DFT results

Compound & Method & Volume [Å3/atom] & measured \\
\hline
chalcopyrite ZnSnAs$_2$ & PET-OMAD-S (machine-learned potential) & 25 & volume 25.04 Å³/atom (diffraction) \\